BEEF-vdW predicts that Zr2Ta2CoIrSi4 [C222] has a density of electronic states g(E) within roughly 0.2 eV on either side of the Fermi level of 0.891 states/eV per atom, a near-EF spin polarization of -8.63 % and a max. atomic spin moment ms of 0.919 μB.

MN12-L gives Mg2Hf2AsP3 [Pm] (at 1.5 GPa) a density of electronic states g(E) within roughly 0.2 eV on either side of the Fermi level of 0.113 states/eV per atom.

HSE06+D3(BJ) predicts that ordered Ta0.5Nb0.5PtS3Se [Cm] (-3% isotropic strain within the (001) plane) has a calculated energy gap of 0.00 eV.

RPA@r2SCAN predicts that HfSH2 [R3m] has a heat of formation of -0.98 eV atom⁻¹.

DFT (PBEsol) predicts that Ti6GaSb [Pm-3] has a density of electronic states g(E) within roughly 0.2 eV on either side of the Fermi level of 1.469 states/eV per atom, a VRH shear modulus G of 51.80 GPa, a Hill Young's modulus EH of 136.8 GPa, an elastic stiffness constant C11 of 222.7 GPa, an elastic stiffness constant C12 of 79.01 GPa and an elastic stiffness constant C44 of 41.51 GPa.

r2SCAN meta-GGA gives ordered Mg0.8Hg0.2S [R3m] a lowest optical phonon frequency at Γ (imaginary shown as negative) of 27.28 cm⁻¹, a directionally averaged lattice thermal conductivity κL at 300 K of 6.134 W/(m K), a lattice thermal conductivity perpendicular to the c axis at 300 K of 8.723 W/(m K) and an isotopically pure lattice thermal conductivity κ_pure at 300 K, averaged over x, y and z of 6.352 W/(m K).

DFT-LDA predicts that MgCrO4 [I4_1/amd] (remark: doubtful) has a me* of 1.44 m0.

DFT (PBEsol) gives In3AlN3As [Pmm2] a density of electronic states g(E) within roughly 0.2 eV on either side of the Fermi level of 0.111 states/eV per atom.

r2SCAN+D3(BJ) predicts that AlTe [F-43m] has a density of electronic states g(E) within roughly 0.2 eV on either side of the Fermi level of 1.095 states/eV per atom, an average Fermi velocity of 4.572 10⁵ m/s and an E − E(R3m) of 575.3 meV per atom.

r2SCAN meta-GGA gives PbCd2Te3 [Imm2] a volume of 39.2 Å³/atom.

PET-MAD-S 1.6+D3(BJ) (machine-learned potential) predicts that Al3B2As5 [Imm2] (+1.5% biaxial strain in the (100) plane) has a strain energy of 5.536 meV per atom and a mean in-plane stress (negative in compression) of 3.101 GPa.

DFT-LDA gives Sc4CuAgGa6 [Fmm2] a density of electronic states g(E) within roughly 0.4 eV on either side of the Fermi level of 0.552 states/eV per atom.

TPSSh gives α-PbO2-type GeO2 (applied [010]–[100] shear of +1.5%) a calculated energy gap of 3.32 eV. When unstrained GeO2 (rutile, P42/mnm) is measured, the band gap is 4.6 eV (single crystal, spectroscopic ellipsometry).

DFT (PBEsol) predicts that ordered Zr0.75Ti0.25TaSi [I4mm] has a volume of 17.4 Å³/atom.

HSE06+D3(BJ) gives 2H-WS2 [P63/mmc] (-4.5% uniaxial strain along [1-100]) a calculated direct band gap of 2.488 eV. Measurements on unstrained WS2 (P63/mmc) find a smallest direct gap of 1.98 eV (300 K, A exciton transition energy, exciton binding not added).

GW (G0W0@r2SCAN) gives AlB2N3 [P3m1] (+2% biaxial strain parallel to (11-20), zero out-of-plane strain) a calculated energy gap of 4.66 eV.

r2SCAN meta-GGA gives CO2 [C2] a shortest O–neighbor distance in the first coordination shell of 1.368 Å and a largest O–ligand distance in the first coordination shell of 1.409 Å.

HSE06 hybrid DFT gives ordered Cd0.75Hg0.25S0.5Te0.5 [P3m1] a calculated energy gap of 0.23 eV.

r2SCAN meta-GGA predicts that LaPtNiSi [R3m] has a mass per unit volume of 9.205 g/cm³, an average nearest-neighbor distance ⟨dNN⟩ of 2.604 Å, a cell parameter a of 4.105 Å, a lattice parameter c of 15.60 Å and an average distance from the Si site to its 6 nearest neighbors of 2.435 Å.

DFT (PBEsol) gives Sr2ZnGa3Al4 [P-4m2] a bulk elastic modulus of 59 GPa.

r2SCAN meta-GGA gives NiCuAl2 [P-6m2] a volume of 12.7 Å³/atom.

PET-OMat-S (machine-learned potential) gives YHfAg4 [Cmmm] a heat of formation of -0.16 eV atom⁻¹.

r2SCAN meta-GGA gives Cu3SbS4 [P-43m] (on the lattice of Cu3AsS4) (remark: without LO-TO splitting) a highest optical phonon frequency at Γ of 336 cm⁻¹. Measurements on Cu3SbS4 (I-42m) find a highest zone-centre phonon of 340 cm⁻¹ (nanostructure, micro-Raman).

r2SCAN+SOC gives VAg [P4/nmm] (at p = 16 GPa) a density of electronic states g(E) within roughly 0.2 eV on either side of the Fermi level of 0.882 states/eV per atom.